Formula  Space group  Case  Theory  Remark  Result  experimental value
monoclinic Hf₂CN  C2/m, no. 12  C2/m atomic arrangement  DFT (r2SCAN)  doubtful: it includes the strain energy of another functional's geometry  ΔHf -1.38 eV atom⁻¹  -
hexagonal Co₅Pd  P-6m2, no. 187  -  SevenNet-l3i5 (machine-learned potential)  -  compression modulus 209 GPa  -
monoclinic NiFeSi₂  P2₁, no. 4  (001) plane strained biaxially by -3%  DFT-PBE  -  unit-cell parameter a 4.320 Å; length of lattice vector b 4.341 Å; unit-cell parameter c 4.585 Å; theoretical density 6.594 g cm⁻³; mean nearest-neighbour distance 2.276 Å; d_min(Fe–first shell) 2.255 Å  -
ZrSeTe  -  sheet, -1% uniaxial strain in its plane, at right angles to a shortest lattice vector  WC  doubtful  electron work function 4.86 eV  -
monoclinic VMnAg₄O₆  C2/c, no. 15  -  PBE+U  -  unit-cell parameter a 5.596 Å; length of lattice vector b 9.316 Å; unit-cell parameter c 12.83 Å; lattice angle β of the conventional cell 100.1 deg  -
MoNbSe₄  -  two-dimensional crystal  DFT-PBE  -  electron work function 5.49 eV  -
Bi₂Te₃  -  two-dimensional crystal  HSE06@PBE  -  computed min. direct gap 1.771 eV  -
η-Sn₄Au  Ccce, no. 68  (010) plane strained biaxially by -0.75%  DFT (r2SCAN)  -  unit-cell parameter a 6.443 Å; length of lattice vector b 12.13 Å; unit-cell parameter c 6.486 Å; theoretical density 8.803 g cm⁻³; mean nearest-neighbour distance 2.884 Å; d_min(Sn–first shell) 2.884 Å  Sn4Au (Ccce): a = 6.547, b = 11.757, c = 6.496 Å (X-ray diffraction, on the paper's own axes); unstrained Sn4Au (η, PtSn4 type, Aea2): density = 9.2 g/cm³
wurtzite GaP  -  -  DFT-PBE  -  hole effective mass (harmonic mean over directions) 0.242 m₀; polycrystalline shear modulus in the Voigt-Reuss-Hill approximation 50.54 GPa; Hill-averaged Young's modulus 124.1 GPa; elastic stiffness constant C11 149.3 GPa; elastic stiffness constant C12 45.87 GPa  GaP (F-43m): hole mass = 0.5 m_e (298 K), shear modulus = 56 GPa (polycrystal, 298 K), Young's modulus = 140 GPa
hexagonal GaLi₂  P6₃/mmc, no. 194  -  DFT (LDA)  -  density of states within about 0.2 eV of the Fermi energy 0.347 states/eV per atom  -
orthorhombic AlGaInP₃  Imm2, no. 44  -  PET-OMAD-S (machine-learned potential)  -  compression modulus 75 GPa  -
cubic SnSrO₃  Pm-3m, no. 221  at 20 GPa  hybrid DFT (HSE06)  -  computed band gap 4.17 eV  SnSrO3 (Pnma) at ambient pressure: band gap = 4.0 eV (approximate value)
rhombohedral CuHf  R-3m, no. 166  -  DFT-PBEsol  -  average volume per atom 17.3 Å³/atom  -
trigonal Pt₂SnS₆  P-31m, no. 162  -  rev-vdW-DF2  -  ΔHf -0.55 eV atom⁻¹  -
tetragonal SnBaO₃  I4/m, no. 87  -  DFT (r2SCAN)  -  average volume per atom 16.9 Å³/atom  SnBaO3 (Pm-3m): volume = 13.87 Å³/atom (diffraction)
cinnabar HgTe  P3₁21, no. 152  at 2 GPa  MACE-MPA-0 (machine-learned potential)  -  lowest optical-branch frequency at the BZ center (negative for an imaginary mode) 26.08 cm-1  -
rhombohedral Zr₂S₃Te  R-3m, no. 166  -  SevenNet-l3i5 (machine-learned potential)  without LO-TO splitting  highest Γ-point phonon frequency 312 cm-1  -
MoSeS  P-3m1  +3.6% biaxial strain in the (0001) plane, other dimensions held  PBE+D3(BJ)  without LO-TO splitting  highest Γ-point phonon frequency 423 cm-1  MoSeS (Janus 2H-type monolayer, P3m1): highest zone-centre phonon = 444 cm⁻¹ (monolayer, 10 K, Raman)
trigonal Cd₄SeTe₃  P3m1, no. 156  (0001) plane strained biaxially by -2%  DFT (r2SCAN)  -  average electron effective mass 0.10 m₀  -
orthorhombic Sc₂Sb₂SeSTe₄  Imm2, no. 44  -  DFT-PBE  -  ΔHf -0.48 eV atom⁻¹  -
orthorhombic FeSrOTe  Cmcm, no. 63  -  PBE+U  -  magnetic moment 0.99 μ_B/atom  -
zincblende CuBr  -  +1.6% axial strain along [110] at fixed cross-section  BLYP  without LO-TO splitting  highest Γ-point phonon frequency 101 cm-1  unstrained CuBr (F-43m): highest zone-centre phonon = 135 cm⁻¹ (77 K, inelastic neutron scattering)
cubic PtKCsF₆  F-43m, no. 216  +3% uniaxial strain parallel to [111]  B3LYP  -  computed min. direct gap 5.117 eV  -
NbTaPdS₆  -  two-dimensional crystal  DFT-PBEsol  -  electron work function 5.58 eV  -